Computed values

Experiment gives TaPtSi (Pnma) a = 6.406, b = 3.805, c = 7.38 Å (powder XRD, on the paper's own axes). At the r2SCAN level, TaPtSi [Pnma, #62] shows a density of 14.80 g/cm³, a mean distance to the nearest neighbour of 2.472 Å, a lattice constant a of 6.441 Å, a lattice constant b of 3.804 Å, a lattice constant c of 7.402 Å and a mean distance from the Pt site to its 12 nearest neighbours of 2.786 Å. At the RPA@r2SCAN level, Mo2GaC [P-6m2, #187] shows an energy relative to the P63/mmc structure of 54.40 meV/atom. Experiment gives Ti3Cu4 (I4/mmm) a formation enthalpy of -68 kJ/mol (calorimetry). At the PBEsol level, Ti3Cu4 [I4/mmm, #139] shows a formation energy of -0.15 eV/atom. At the HSE03 level, Pd2FeCo [Imm2] (on the lattice of Mn2FeCo) shows a density of states within about 0.2 eV of the Fermi level of 0.387 states/eV per atom, a spin polarisation near the Fermi level of -54.98 % and a largest spin moment on one atom of 3.249 μB. At the TM level, BiAs5Se6Te3 [P3m1, #156] shows a mean electron effective mass of 0.11 m_e. According to MACE-MPA-0 (machine-learned potential), BaZn2Bi2 [I4/mmm, #139] ([110] axis strained uniaxially by +1%) has an energy relative to the unstrained cell of 0.169 meV/atom and a uniaxial stress, positive in tension of 0.181 GPa. At the vdW-DF3-opt2 level, BaPdO3 [P63/mmc, #194] shows a lowest optical phonon at the zone centre (negative if imaginary) of -49.89 cm⁻¹. At the HSE06 level, IrCo2PdGa4 [C2, #5] shows a density of states within about 0.4 eV of the Fermi level of 0.251 states/eV per atom, a spin polarisation near the Fermi level of -4.09 % and a largest spin moment on one atom of 1.680 μB.